Simulation summary

Zr2NH2 (P-3m1) by r²SCAN -> shear modulus 86 GPa, Young's modulus 223 GPa
Pb₂MgWO₆ (Pa3̄), (201) face by r²SCAN -> surface energy 0.83 J/m2
DyHS (P4/nmm) by r²SCAN+rVV10 with independent particles and HSE06's gap -> spread of the onset of absorption between polarisations 0.16 eV, electronic permittivity by independent particles 7.12, limiting solar efficiency of a film 500 nm thick 8.8 %, absorption coefficient at 589 nm 1.20 per μm
SnBi₈Se (I4) by r²SCAN+rVV10 -> computed band gap 0.00 eV
CuSi₂BS₆ (I4̄2d) by r²SCAN+rVV10 -> density 3.00 g/cm³, energy above competing phases 19 meV/atom, cohesive energy 4.47 eV/atom
BaMg(TeO₃)₂ (Pnma) by DD-RSH-CAM with spin-orbit coupling -> computed excess of the least direct gap over the band gap by DD-RSH-CAM 0.04 eV
CdZnMo2N4 (P-3m1) by r²SCAN -> bulk modulus 250 GPa
PdS₂ (C2/c) by r²SCAN+rVV10 -> computed band gap 0.29 eV; vs measured: PdS2 (Pbca): band gap = 0.7 eV
perovskite CaNbO₃ by r²SCAN -> plasma energy in r2SCAN 4.06 eV, resistivity at 300 K of a square wire 8 nm wide in r2SCAN 35.9 μΩ cm, phonon-limited resistivity at 77 K by Ziman's formula 1.58 μΩ cm, Drude lifetime of the electrons at 300 K in r2SCAN 12.4 fs, rise of the phonon-limited resistivity with temperature at 300 K in r2SCAN 0.463 % per K, ratio of the highest to the lowest resistivity by direction in r2SCAN 1.25
Cs₂ZnSnTe₄ (Fddd) by HSE -> computed band gap 1.78 eV
HgBiSb (C2/m) by r²SCAN+rVV10 -> computed band gap 0.00 eV
YZr2Pt2AuSb4 (Cc) by r²SCAN -> net magnetic moment 0.00 μB/atom